DFT results

- C15 Co2Hf: r2SCAN-L mean atomic volume 13.9 Å³/atom [measured: volume = 13.68 Å³/atom (diffraction)]
- CsCl-type LuPd (space group Pm-3m): PET-OMat (a learned potential that was trained on PBE), at its own relaxed structure and not DFT's mean atomic volume 20.3 Å³/atom [measured: volume = 19.91 Å³/atom (diffraction)]
- TmZn (space group Pm-3m): BLYP mean atomic volume 22.7 Å³/atom [measured: volume = 21.70 Å³/atom (diffraction)]
- Rh2SnTi (space group I4/mmm): AM05 mean atomic volume 15.2 Å³/atom
- CsCl-type PdSc: PET-MAD (a learned potential that was trained on r2SCAN), at its own relaxed structure and not DFT's mean atomic volume 17.9 Å³/atom [measured: volume = 17.69 Å³/atom (diffraction)]
- Ni3Ti-type Pd3Ti: r2SCAN0 mean atomic volume 14.5 Å³/atom [measured: Pd3Ti (Pm-3m): volume = 13.94 Å³/atom (diffraction)]
- orthorhombic platinum silicide: r2SCAN+D4 mean atomic volume 14.9 Å³/atom [measured: volume = 14.79 Å³/atom (diffraction)]
- Cs2P2Se6Sn (space group P21/c): HSE06 mean atomic volume 35.7 Å³/atom [measured: volume = 32.97 Å³/atom (293 K, diffraction)]